First-principles data

According to DD-r2SCANH, AsSeCl in P3m1, no. 156 has a theoretical E_gap of 1.56 eV.
Experiment gives PtHfSi (Pnma) a volume of 15.91 Å³/atom (diffraction). At the DFT-HSE06 level, PtHfSi in Pnma, no. 62 shows a volume of 16.0 Å³/atom.
According to r2SCAN+D3(BJ), Al2S2Te in C2/m has a ρ_calc of 3.438 g/cm³, a mean NN distance of 2.341 Å, a unit-cell edge length a of 21.36 Å, a lattice parameter b of 3.664 Å, a lattice parameter c of 6.087 Å and a β angle of the conventional unit cell of 94.65 °.
According to DFT-HSE06, Li substituting for Ti (6-fold site) in Ti3C2Si in P63/mmc (16.7% Li) has an electronic density of states near the Fermi level (within about 0.4 eV) of 0.244 states/eV per atom.